Simulation summary

compound, symmetry, case, theory, average volume per atom [Å3/atom], lab value
Ga2TeSe, "P-3m1, trigonal", -1.2% [0001] uniaxial strain, MACE-MPA-0+D3(BJ) (machine-learned potential), 26.8, -
W2MoO9, Cmmm, -, PBE, 15.3, -
Ta3Ge2Si4, "Fmm2, orthorhombic", -, MACE-MPA-0 (machine-learned potential), 15.2, -
γ-CuI, F-43m, -, PET-OMAD-S (machine-learned potential), 26.4, volume 29.08 Å³/atom (diffraction)